First-principles data

When C₁₀H₁₄ClN₃O₂ [Cc] is calculated with r2SCAN+rVV10, the electron mass (at 4° from c) is 3.3 m_e and the electron mass (at 4° from the normal to the bc plane) is 5.6 m_e.

When Ni4PdPt [C2/m] is calculated with DFT (r2SCAN), the magnetisation is 0.62 T and the spin polarisation at Fermi level is -77 %.

We ran DFT (r2SCAN) on Ti5VRu4 [P4/mmm] and found that its states at the Fermi level is 0.48 per eV per atom.

When VRhAu [Cmcm] is calculated with DFT (r2SCAN), the magnetic moment is 0.0 μB per atom.

When CuCoZrS₄ [Imma] is calculated with DFT (r2SCAN), the electron effective mass is 0.80 electron masses.

We ran hybrid DFT (HSE06) on Na₂GeSe₃ [P2₁/c] and found that its calculated least direct gap is 2.68 eV and its calculated band gap with spin-orbit coupling is 2.64 eV. Experimentally, Na2GeSe3 (P21/c) has a band gap of 2.6 eV (absorption edge in optical transmission).

We ran DFT (r2SCAN) on Ti₃MoPd [Cmcm] and found that its mean Bader charge (Ti) is 0.94 e, its mean Bader charge (Mo) is -1.13 e and its mean Bader charge (Pd) is -1.70 e.

When ScMgZr2C [P4/mmm] is calculated with DFT (r2SCAN), the electrons per atom (filled shells, Sc 3d) is 1.8, the band centre from the Fermi level (filled shells, Sc 3d) is -1.45 eV, the electrons per atom (filled shells, Zr 4d) is 3.1, the band centre from the Fermi level (filled shells, Zr 4d) is -1.61 eV, the electrons per atom (filled shells, C 2p) is 3.4 and the band centre from the Fermi level (filled shells, C 2p) is -2.91 eV.

When Mg2RhAu [P4/mmm] is calculated with DFT (r2SCAN), the nearest neighbours (Mg–Rh) is 2.69 Å and the nearest neighbours (Mg–Au) is 2.80 Å.

When Hf₄SnAsN₂ [P6̄m2] is calculated with DFT (r2SCAN), the electrons per atom (filled shells, Hf 5d) is 2.8, the band centre from the Fermi level (filled shells, Hf 5d) is -3.54 eV, the electrons per atom (filled shells, Sn 5s) is 1.4, the band centre from the Fermi level (filled shells, Sn 5s) is -8.20 eV, the electrons per atom (filled shells, Sn 5p) is 2.8 and the band centre from the Fermi level (filled shells, Sn 5p) is -3.67 eV.

We ran DFT (r2SCAN) on Zn₂AlAsO₆ [C2/c] and found that its formation energy is -2.0 eV per atom.

We ran DFT (r2SCAN) on PdCuSb₄ [P2₁/c] and found that its states at Fermi level with spin-orbit coupling is 0.48 per eV per atom.

We ran DFT (r2SCAN) on SrPd₃Sn [Imma] and found that its mean Bader charge (Sr) is 1.46 e, its mean Bader charge (Pd) is -0.60 e and its mean Bader charge (Sn) is 0.34 e.

We ran hybrid DFT (HSE06) on Rb₂HfBrCl₅ [I4mm] and found that its calculated least direct gap is 4.90 eV, its calculated band gap with spin-orbit coupling is 4.71 eV and its calculated least direct gap with spin-orbit coupling is 4.71 eV.

When MgCu2Al [Fm-3m] is calculated with DFT (r2SCAN), the volume is 14 Å³ per atom.

When Dy₇Co₄InGe₁₂ [P4/m] is calculated with DFT (r2SCAN), the permittivity at 633 nm (ε1) is 6.8 and the permittivity at 633 nm (ε2) is 22.